First-principles data

* Zr3Rh2Au3 (P-62m): DFT-r2SCAN bulk modulus 156 GPa
* C10H19NO6 (P1): r2SCAN+rVV10 electron density of states mass 3.4 m_e, effective density of conduction states at 300 K 1.5e+20 per cm³, distance to the next conduction band 0.34 eV, hole mass 3.8 m_e, hole density of states mass 4.4 m_e, effective density of valence states at 300 K 2.3e+20 per cm³
* monoclinic Ca2MgTeO6 (C2/m): DFT-r2SCAN nearest neighbours (Te–O) 1.92 Å, nearest neighbours (Mg–O) 2.05 Å, nearest neighbours (Ca–O) 2.32 Å
* rhombohedral UO2F2 (R-3m): r2SCAN+rVV10 bulk over shear modulus 1.68, longitudinal sound speed 3.41 km/s, transverse sound speed 1.97 km/s, mean sound speed 2.18 km/s, Debye temperature 262 K, minimum lattice thermal conductivity 0.66 W/(m K)
* W3Mn3C (Fd-3m): DFT-r2SCAN net magnetic moment 0.44 μB per atom
* hexagonal barium rhodium copper antimonide Ba2RhCuSb2 (P-6m2): r2SCAN+rVV10 mean Bader basin volume (Ba) 28.0 Å³, mean Bader basin volume (Rh) 27.3 Å³, mean Bader basin volume (Cu) 20.7 Å³, mean Bader basin volume (Sb) 34.4 Å³
* orthorhombic magnesium palladium selenide Mg2Pd8Se (Immm): DFT-r2SCAN unscreened plasma energy of free electrons 3.56 eV, least unscreened plasma energy over polarisations 3.45 eV, plasmonic quality −ε1/ε2 at 633 nm 0.15, sunlight absorbed by an opaque piece 40 %, daylight through a 10 nm film 25 %, width of hyperbolic range 0.00 eV
* cubic intermetallic Pr3Sn (Pm-3m): DFT-r2SCAN volume 31.1 Å³ per atom [observed: volume = 31.06 Å³/atom (diffraction)]